Calculated properties

| Compound | Symmetry | System | observed | Method | Remark | Result |
|---|---|---|---|---|---|---|
| CoInSn | F-43m, no. 216 | - | - | r²SCAN | - | average volume per atom 19.3 A^3/atom |
| CaZn7O8 | P3m1, no. 156 | - | - | MACE-MPA-0+D3(BJ) (machine-learned potential) | - | average volume per atom 12.7 A^3/atom |
| NbWS4 | P2/m, no. 10 | - | - | r²SCAN+D3(BJ) | - | mean density of states in a window of roughly ±0.2 eV centred on EF 0.514 states/eV per atom |
| Rh6CoPt | Cmmm, no. 65 | - | - | GGA-PBEsol | - | mean density of states in a window of roughly ±0.2 eV centred on EF 1.364 states/eV per atom; near-EF spin polarization -3.25 %; arithmetic mean of the Voigt and Reuss shear moduli 153.9 GPa; Hill Young's modulus EH 390.3 GPa; max. atomic spin moment ms 1.816 μ_B; Poisson's ratio (Voigt–Reuss–Hill average) 0.268 |
| Mg3Ni2In2 | R-3m | - | - | GGA-PBEsol | - | bulk modulus 76 GPa |
| Ca2HfZrSb4 | P2/m | - | - | PET-MAD-S 1.6 (machine-learned potential) | - | formation energy -0.95 eV per atom |
| W2Co3Al | P4/mmm, no. 123 | on the lattice of Ti2Co3Al | - | TPSS | - | mean density of states in a window of roughly ±0.2 eV centred on EF 0.762 states/eV per atom; near-EF spin polarization -9.40 %; max. atomic spin moment ms 1.577 μ_B |
| Fe6Cu3PdNi2 | P4/mmm, no. 123 | -2.25% biaxial strain in the (001) plane | - | PET-OMat-S (machine-learned potential) | - | E(ε) − E(0) 7.936 meV/atom; mean in-plane stress (negative in compression) -4.883 GPa |
| La4HF3Cl8 | Imm2 | at 1 GPa | - | HSE06+D3 | - | a-axis length 4.109 Å; length of lattice vector b 25.14 Å; c-axis lattice parameter 7.141 Å; mass density 4.039 g/cm³; mean nearest-neighbor separation 2.648 Å; min. H–1NN distance 2.321 Å |
| Pb3CdSeTe3 | Cm, no. 8 | +3% biaxial strain in the (001) plane | - | GGA-PBEsol | doubtful | electron band mass 0.17 m_0 |
| CrB-type YSi | Cmcm | +2.25% shear strain between [001] and [010] | - | rMGGAC | - | mean density of states in a window of roughly ±0.2 eV centred on EF 0.445 states/eV per atom; average Fermi velocity 4.959 10⁵ m/s |
| TcPdO4 | P2_1/c, no. 14 | - | - | LAK | - | computed band gap 0.00 eV |
| Hf4Mn2Ir4NiPtAl4 | I-42m, no. 121 | - | - | AM05 | - | mean density of states in a window of roughly ±0.4 eV centred on EF 0.495 states/eV per atom |
| BaCaMnO4 | I4mm | on the lattice of BaSrMnO4 | - | r²SCAN | - | max. atomic spin moment ms 2.582 μ_B |
| WCu4 | I4/m, no. 87 | - | - | HSE | - | computed band gap 0.00 eV |
| NiPd5C2 | C2, no. 5 | - | - | MACE-MPA-0 (machine-learned potential) | - | average volume per atom 13.0 A^3/atom |
| NaCuSe | Cmme, no. 67 | +2% biaxial strain in the (001) plane | - | r²SCAN | doubtful: it relaxed to a cell whose proportions differ from the given one's by over 8% | computed band gap 2.06 eV |
| Co6RuNi | Pmm2, no. 25 | - | - | MACE-MPA-0 (machine-learned potential) | - | arithmetic mean of the Voigt and Reuss shear moduli 97.65 GPa; Hill Young's modulus EH 253.8 GPa; Poisson's ratio (Voigt–Reuss–Hill average) 0.300; vL (polycrystal) 6.025 km/s; vt (polycrystal) 3.221 km/s; elastic Debye temperature θD 477.0 K |
| TaNb2CrN4 | R3m | - | - | PBEsol+DMFT | - | highest long-lived on-site d-electron moment in the paramagnetic (PM) phase 2.460 μ_B; largest instantaneous d-shell magnetic moment 2.800 μ_B |
| CaSr2PdO5 | Immm, no. 71 | - | - | GGA-PBEsol | - | mean density of states in a window of roughly ±0.2 eV centred on EF 0.272 states/eV per atom |
| Ba3SiS4O | R3m | at 0.5 GPa | - | DD-PBE0 | - | computed Eg (direct) 4.533 eV |
| BeZn2SeTe2 | Imm2, no. 44 | - | - | mBJ | - | electron band mass 0.44 m_0 |
| C8H6F3NO | P-1, no. 2 | at 4.5 GPa | - | r²SCAN+D3(BJ) | - | computed band gap 3.29 eV |
| CrSe | P6_3/mmc, no. 194 | - | ordered moment 2.9 μB (powder, for Cr, in the basal plane, neutron diffraction) | GGA-PBEsol | - | mean density of states in a window of roughly ±0.2 eV centred on EF 0.760 states/eV per atom; near-EF spin polarization 42.78 %; max. atomic spin moment ms 3.158 μ_B; MCA energy (positive for easy-axis anisotropy) -0.082 meV/atom; magnetocrystalline anisotropy energy per unit volume (positive values favor an easy axis) -0.767 MJ/m³; orbital moment of the most magnetic element -0.006 μ_B |